Computed values

* Al₅GaSb₆ (space group Cm), (010) facet, 19.8 Å film: r2SCAN surface energy γ 0.7 J/m2
* Hf₃GeSe₆S₂, 2D form: LDA E_vac − E_F 6.2 eV
* Bi₂Te₂Se (space group R3m): PBE+D3(BJ) lattice parameter a 4.311 Å, length of lattice vector c 29.50 Å, mass per unit volume 7.892 g/cm^3, mean NN distance 3.023 Å, avg. interlayer spacing 9.835 Å [observed: Bi2Te2Se (kawazulite, R-3m): density 7.5 g/cm³]
* HfTiO4 (space group P21/m), (010) surface, 3.6 Å film: SCAN (remark: doubtful: it includes the strain energy of another functional's geometry) surface energy γ 0.7 J/m2
* InAl2AsSb2 (space group Cm): PBE softest optical mode frequency at q = 0 (negative if unstable) 49.54 cm⁻¹
* YSc2N3 (space group P2/m), neutral N vacancy (site 3 of 4), 24-atom cell: PBEsol average outward breathing displacement of the defect's nearest neighbours 0.080 Å, maximum atomic displacement in the host lattice 0.111 Å
* wurtzite LiI, (101̄0) facet, 15.8 Å film: TPSS calculated bandgap energy 4.7 eV [observed: LiI (P63mc): optical gap 6.12 eV (film, exciton spectrum)]
* NaNO2 (space group Imm2), neutral Na interstitial, 32-atom cell: r2SCAN net spin magnetic moment per cell 1 Bohr magnetons, maximum local spin moment 0.203 Bohr magnetons
* Zr₅Al₂C₃ (space group R3̄m), V_C (q = 0) (site 2 of 2), 30-atom cell: PBE average DOS within approximately ±0.4 eV of the Fermi level 0.435 states/eV per atom
* Ge3Si3N8 (space group Imm2), Al substituting for Ge (4-fold site), 1 in 6: LDA calculated maximum gap around the Fermi energy 2.068 eV, calculated energy separation between the highest filled and lowest empty states 0.000 eV
* BN (space group P6̄m2), 2D form, 5 layers: PBE0@PBE VBM depth below vacuum 7.0 eV
* RhO₂ (space group P4₂/mnm): r2SCAN lattice parameter a 4.489 Å, length of lattice vector c 3.092 Å [observed: a = 4.487, c = 3.089 Å (powder X-ray diffraction)]
* LiFeP (space group P4/nmm), Cu_Fe, 1 in 8: r2SCAN average DOS within approximately ±0.4 eV of the Fermi level 0.350 states/eV per atom
* Bi₅SbTe₉ (space group Cm), 2D form, 1 layer: PBE+D3(BJ) mean NN distance 3.058 Å, thickness d from the bottommost to the topmost atom 7.542 Å, lattice parameter a 7.495 Å
* ordered In₀.₅Al₀.₅As₀.₅Sb₀.₅ (space group Pmm2), As_In (q = 0), 32-atom cell, from the pure elements: PBEsol+D3 (remark: doubtful: it includes the strain energy of another functional's geometry) formation energy 1.4 eV
* layered α-LiAlO₂, V_Al (q = 0), 28-atom cell: PBE+D3 net spin magnetic moment per cell 3 Bohr magnetons, maximum local spin moment 0.242 Bohr magnetons
* Ti3IrSi4 (space group Pm), Al substituting for Si (site 1 of 4), 1 in 16: PBEsol substitution energy E_sub 0.7 eV
* CoPtAuCu (space group Pmm2): PBE magnetic moment 0.6 μ_B/atom
* ordered LiTa₀.₅Nb₀.₅O₃ (space group R3), Mo_Ta, 1 in 4: PBEsol substitution energy E_sub 3.8 eV
* Rb₃TaO₈ (space group I4̄2m): optB86b-vdW V/N 17 A^3/atom [observed: volume 16.76 Å³/atom (diffraction)]
* La₂CaSnO₆ (space group R3̄): PBE lattice parameter a 6.011 Å, length of lattice vector c 14.38 Å
* rock-salt NbC (space group Fm-3m), O substituting for C, 1 in 16: PBE average DOS within approximately ±0.4 eV of the Fermi level 0.340 states/eV per atom
* GeSiAs₂O (space group Cc): AM05 average electron effective mass 0.34 m₀
* NaBeAs (space group P6₃/mmc), (112̄0) facet, 7.6 Å film: HSEsol EA 2.8 eV
* MoSSe (space group P63mc), sheet, 4 layers: PBE+D3(BJ) (remark: doubtful) E_vac − E_F 3.6 eV
* WVS₃Se (space group P3m1), Vac_S (q = 0) (site 3 of 3), 24-atom cell, from the pure elements: r2SCAN (remark: doubtful: it includes the strain energy of another functional's geometry) formation energy 1.9 eV
* NiAs-type TiS: PBE lattice parameter a 3.258 Å, length of lattice vector c 6.467 Å, mass per unit volume 4.466 g/cm^3, mean NN distance 2.480 Å, minimum interatomic distance 2.480 Å [observed: a = 3.28, c = 6.421 Å (NiAs type), density 4.57 g/cm³ (x-ray)]
* Ge4Si (space group C2/m), (100) surface, 11.5 Å film, hydrogen-capped: PBEsol z_max − z_min of the non-H nuclei in the slab 10.27 Å, shortest distance between non-H atoms 2.387 Å
* NiPtGeSi (space group Pmn2₁), (100) facet, 5.3 Å film: PBEsol surface energy γ 1.7 J/m2
* L10 FePt (space group P4/mmm), Au substituting for Pt, under +1.6% of biaxial strain in the (001) plane, 6.25% Au: PBE average DOS within approximately ±0.4 eV of the Fermi level 0.777 states/eV per atom, spin polarization around the Fermi energy -52.40 %, net spin magnetic moment per cell 53.87 Bohr magnetons, maximum local spin moment 3.001 Bohr magnetons
* Al₂GaP₂As (space group P3m1), (112̄0) facet, 5.9 Å film: LDA (remark: doubtful: it includes the strain energy of another functional's geometry) surface energy γ 1.1 J/m2
* Fe₃Co (space group Cmmm), (010) facet, 4.0 Å film: PBE E_vac − E_F 3.7 eV